## CrMo₂S₄ [C2/c]
DFT (r2SCAN) results
formation energy: -0.9 eV per atom

## Y₂VO₅ [C2/c], O 1s core electrons
r2SCAN+U results
binding energy from the valence band top: 530.02 eV

## KPb₂(CO₃)₂F [P6₃/mmc]
r2SCAN+rVV10 results
calculated least direct gap with spin-orbit coupling: 3.51 eV
expt.: band gap 3.9 eV (UV-vis absorption edge)

## La2Ta2O7F2 [C2/m]
DFT (r2SCAN) results
highest mode slope: 7.8 cm-1/GPa
highest mode Gruneisen parameter: 1.05
least Gruneisen parameter of modes from 50 cm-1: -1.52
bulk modulus: 120 GPa